First-principles data

C22H16N2 (P21/c) | HSE06+D3 (remark: doubtful: two programs disagree under rVV10) | b-axis length 7.625 Å; vs experiment: a = 9.059, b = 7.515, c = 12.102 Å (single crystal, 120 K, single-crystal X-ray diffraction, on the paper's own axes)
orthorhombic In2Al2As3Sb (#42) | SCAN+rVV10 | theoretical E_g^dir 0.777 eV
rhombohedral InAlSb2 (#160), -2% (0001) biaxial strain | r²SCAN | electron effective mass m* 0.18 m0
tetragonal Ag6HgGa (#123) | r²SCAN (remark: doubtful: the k-mesh, or the interpolation on it, may be too coarse) | length of lattice vector a 4.118 Å | lattice parameter c 8.314 Å
hexagonal U2Ni3Al (#194) | r²SCAN (remark: doubtful) | mean atomic volume 15.1 A^3/atom
monoclinic Pb4Cd2TeSSe4 (#5), +0.8% (100) biaxial strain | HSE | theoretical E_g 0.85 eV
tetragonal Nb5MoSn2 (#115), under biaxial strain of -3% in the (001) plane, other dimensions fixed | WC | DOS within ~0.2 eV of E_F 0.936 states/eV per atom
monoclinic InSbP2O8 (#12) | WC | electron effective mass m* 0.65 m0
rhombohedral RuCu3Al3 (#160) | DFT-LDA | DOS within ~0.2 eV of E_F 0.539 states/eV per atom
rhombohedral FrNa2Ag3Sb2 (#166) | GGA-PBEsol | c13 14.95 GPa | c33 9.03 GPa | c44 19.05 GPa | VRH Poisson's ratio 0.237 | longitudinal wave velocity of the polycrystalline aggregate 2.123 km/s | v_t (polycrystal) 1.247 km/s
hexagonal Mg2RuIn (#194) | PET-OMAD-S (machine-learned potential) | G_Hill 29.45 GPa | Young's modulus (Voigt–Reuss–Hill average) 79.00 GPa | c11 146.8 GPa | c12 100.6 GPa | c13 41.69 GPa | c33 113.2 GPa
monoclinic VSCl (#12), uniaxially strained by -2.4% along [010], zero transverse strain | r2SCAN-L (remark: doubtful: the average over energy may be far from the value at the Fermi level itself, and can even change the other way) | DOS within ~0.2 eV of E_F 0.682 states/eV per atom
monoclinic Hf2W3Ni (#5), under 8 GPa | HSE | DOS within ~0.2 eV of E_F 0.532 states/eV per atom
hexagonal Sc3PtCu2Al3 (#189) | MS-B86bl | DOS within ~0.2 eV of E_F 0.562 states/eV per atom
CoNi4Cu3 (P2/m), +2% biaxial strain in the (001) plane, other dimensions held | HSE (remark: doubtful) | energy relative to the unstrained structure 8.843 meV atom⁻¹ | average in-plane stress (tensile positive) 5.591 GPa
hexagonal Mn2B3 (#194) | PBEsol+DMFT | maximum long-time d-shell magnetic moment in the paramagnetic phase 0.218 μ_B | largest instantaneous d-shell moment m_inst 1.845 μ_B | quasiparticle mass renormalisation 1.318